{"compound": "GdCd₄O₁₀B₃", "space_group": "Cm, #8", "method": "B3LYP", "volume [Å3/atom]": 12.5, "lab value": "volume = 12.04 Å³/atom (293 K, diffraction)"}
{"compound": "Zr2SnC MAX phase", "space_group": "P63/mmc", "method": "rVV10", "volume [Å3/atom]": 18.5}
{"compound": "L12 Fe3Pt", "space_group": "Pm-3m", "method": "DFT (LDA)", "volume [Å3/atom]": 11.3, "lab value": "volume = 12.97 Å³/atom (diffraction)"}
{"compound": "CsOH", "space_group": "Cmc2₁, #36", "method": "hybrid DFT (HSE06)", "volume [Å3/atom]": 19.3}
{"compound": "trirutile-type Ta₂NiO₆", "method": "revTPSS", "volume [Å3/atom]": 11.4, "lab value": "volume = 11.33 Å³/atom (diffraction)"}
{"compound": "Ba2YInTe5", "space_group": "Cmc21", "method": "SCAN", "volume [Å3/atom]": 37.0, "lab value": "volume = 35.49 Å³/atom (153 K, diffraction)"}
{"compound": "M'-type TaYO₄", "method": "DFT (r2SCAN)", "volume [Å3/atom]": 12.3, "lab value": "volume = 12.22 Å³/atom (diffraction)"}
{"compound": "B2 AlRh", "space_group": "Pm3̄m, #221", "method": "MACE-MPA-0 (a learned potential that was trained on PBE), at its own relaxed structure and not DFT's", "volume [Å3/atom]": 13.5}